Simulation summary

AlSn in P-6m2, -1.5% uniaxial strain along [0001] by PET-OMAD-S (machine-learned potential) (remark: without LO-TO splitting) → ω_max(Γ) 231 1/cm
AlBNAs in R3m, rhombohedral, -2.25% biaxial strain in the (0001) plane by CHGNet 0.3.0 (machine-learned potential) (remark: without LO-TO splitting) → ω_max(Γ) 564 1/cm
NiCuPtCo in P4mm, tetragonal by EAM (force field) (remark: without LO-TO splitting) → ω_max(Γ) 282 1/cm
Hf2GeSiO8 in I-4, tetragonal by SevenNet-0 (machine-learned potential) (remark: without LO-TO splitting) → ω_max(Γ) 804 1/cm
Rb5NaSe3 in P-62m by PET-MAD-S 1.6 (machine-learned potential) (remark: without LO-TO splitting) → ω_max(Γ) 234 1/cm
Cu5ZnP2BiAs in Amm2 by PET-MAD-S 1.6 (machine-learned potential) (remark: without LO-TO splitting) → ω_max(Γ) 333 1/cm
Ga4TeSe2S in P3m1, trigonal by PBE+D3(BJ) (remark: without LO-TO splitting) → ω_max(Γ) 309 1/cm
Rb2NiTe2 in Immm by MACE-MPA-0 (machine-learned potential) (remark: without LO-TO splitting) → ω_max(Γ) 223 1/cm
SrScZnTaO6 in F-43m by MACE-MPA-0 (machine-learned potential) (remark: without LO-TO splitting) → ω_max(Γ) 859 1/cm
ScCaRbN2 in P-4m2, tetragonal by DFT-PBE (remark: without LO-TO splitting) → ω_max(Γ) 528 1/cm
wurtzite ZnS in P63mc, +1.6% uniaxial strain along [11-20] by PET-OMAD-S (machine-learned potential) (remark: without LO-TO splitting) → ω_max(Γ) 336 1/cm [expt.: unstrained ZnS (F-43m): highest zone-centre phonon 278 cm⁻¹ (at 16 K, by Raman scattering)]
WSnLi6S8 in P-42m, tetragonal by PET-MAD-S 1.6 (machine-learned potential) (remark: without LO-TO splitting) → ω_max(Γ) 476 1/cm